Computed values

tetragonal PbGaAlS4 (space group P4/nbm, #125) / HSE06 (remark: without LO-TO splitting) / top zone-centre optical mode 485 cm-1
Si3CGe2 (space group I-4m2) / LDA / atomic volume 16.5 A^3/atom
Ti2ZnN (space group R-3m) / optB88-vdW / atomic volume 13.1 A^3/atom
rhombohedral FrKBr2 (space group R-3m, #166) / r2SCAN / hole effective mass (harmonic mean over directions) 1.418 m0
tetragonal SrAgSeCl (space group P4/nmm, #129) / MGGAC / hole effective mass (harmonic mean over directions) 0.912 m0
rhombohedral LiH (lithium hydride) (space group R3m, #160) / r2SCAN / calculated smallest direct gap 3.869 eV
orthorhombic Ca3MgSe4 (space group Imm2, #44) / MACE-MPA-0 (machine-learned potential) / G_Hill 14.36 GPa / E_VRH 38.54 GPa / maximum zone-centre phonon frequency ω_max of the modelled cell 228.7 cm-1 / Hill-averaged Poisson ratio 0.342 / vL (polycrystal) 4.373 km/s / shear sound speed (polycrystalline) 2.143 km/s
tetragonal Pd5AuCu2 (space group I4/mmm, #139) / r2SCAN / density of states within about 0.2 eV of the Fermi energy 0.815 states/eV per atom
monoclinic TaGaSeCl4 (space group C2, #5), uniaxial strain ∥ [100]: -3% / M05-2X / calculated smallest direct gap 4.921 eV
orthorhombic In5NP3As (space group Imm2, #44) / r2SCAN / lowest optical-branch frequency at the BZ center (negative for an imaginary mode) 46.75 cm-1 / isotropic average of the lattice thermal conductivity tensor at 300 K 17.30 W/mK / average lattice thermal conductivity of the isotopically pure crystal at 300 K 17.33 W/mK
BaSrZn2Si2 (space group P-3m1) / r2SCAN / E_f -0.49 eV/atom
ZrSi3Ge4 (space group R3m) / optB88-vdW (remark: doubtful: the gap is so narrow that the bands may be crossed or inverted) / calculated smallest direct gap 0.510 eV
orthorhombic Ge5Si (space group Imm2, #44) / PBEsol / lowest optical-branch frequency at the BZ center (negative for an imaginary mode) 76.83 cm-1 / isotropic average of the lattice thermal conductivity tensor at 300 K 38.78 W/mK / average lattice thermal conductivity of the isotopically pure crystal at 300 K 43.27 W/mK
trigonal SrOs2O6 (space group P-31m, #162) / HSE06 (remark: without LO-TO splitting) / top zone-centre optical mode 691 cm-1
hexagonal RbZnAs (space group P-6m2, #187) / PBEsol+D3(BJ) / atomic volume 26.3 A^3/atom
B2NP (space group Pmn21) / PBEsol / atomic volume 8.6 A^3/atom
orthorhombic TlOCl (thallium oxychloride) (space group Pmmn, #59) / r2SCAN+D4 / atomic volume 21.2 A^3/atom
BaPt2Ni (space group R-3m) / MACE-MPA-0 (machine-learned potential) (remark: without LO-TO splitting) / top zone-centre optical mode 193 cm-1
orthorhombic PbCd4Se5 (space group Imm2, #44), +1.8% [100]/[010] shear strain / PET-MAD-S 1.6 (machine-learned potential) / strain energy 0.183 meV/atom / shear stress σs 0.100 GPa
tetragonal TaTiPd2Cu2Al2 (space group P-4m2, #115) / HSE06 / calculated Eg 0.00 eV
Cu3Au-type TaIr3 / PET-OMat-S (machine-learned potential) / atomic volume 15.1 A^3/atom; vs observed: volume = 14.67 Å³/atom (diffraction)
orthorhombic BeZn3S2Se2 (space group Amm2, #38) / PET-OMat-S (machine-learned potential) / bulk modulus B0 66 GPa
tetragonal W2MoPt (space group P4/mmm, #123) / LDA / density of states within about 0.2 eV of the Fermi energy 0.751 states/eV per atom / ⟨vF⟩ 6.489 10⁵ m/s
V5Pd (space group Cmmm), -2.25% uniaxial strain along [001], other dimensions held / MS-B86bl / density of states within about 0.2 eV of the Fermi energy 0.871 states/eV per atom
tetragonal Ni2AuCu3 (space group P4/mmm, #123) / PBEsol / E_f 0.04 eV/atom
trigonal TiW3S6Te2 (space group P3m1, #156) / HSE06+D3(BJ) / density of states within about 0.4 eV of the Fermi energy 0.114 states/eV per atom
orthorhombic La2Ni2O3N (space group Fmmm, #69) / MACE-MPA-0 (machine-learned potential) / lowest optical-branch frequency at the BZ center (negative for an imaginary mode) -109.7 cm-1
trigonal Li2GaO2F (space group P-3m1, #164) / PET-OMAD-S (machine-learned potential) / atomic volume 8.7 A^3/atom
hexagonal BaPtZn (space group P-6m2, #187) / PBEsol / calculated Eg 0.00 eV
rhombohedral KGaC2O6 (space group R-3, #148) / vdW-DF2 / E_f -1.79 eV/atom
orthorhombic lanthanum yttrium oxide / DD-r2SCANH / calculated smallest direct gap 7.324 eV
monoclinic HgPb2ICl3 (space group Cm, #8) / PBEsol / E_f -0.87 eV/atom